TPSS run on magnesite (MgCO3) (space group R-3c), -1% biaxial strain in the (0001) plane finished: volume = 9.4 Å³ per atom [experiment: unstrained MgCO3 (R-3c): volume 9.31 Å³/atom (diffraction)]
GGA-PBEsol run on IrO2 (space group P42/mnm), at 1.5 GPa finished: resistivity at 300 K = 7.8 μΩ cm [experiment: IrO2 (rutile, P42/mnm) at ambient pressure: resistivity 49 μΩ cm (300 K)]
PBE+D3(BJ) run on ordered KI₀.₅Cl₀.₅ (space group P4/mmm) (remark: doubtful: it includes the strain energy of another functional's geometry) finished: energy of mixing from KCl and KI in the Fm-3m structure = 53.80 meV/atom
r²SCAN run on lead titanate (space group P4mm), external pressure of 4 GPa (remark: doubtful) finished: mean electron effective mass = 0.78 electron masses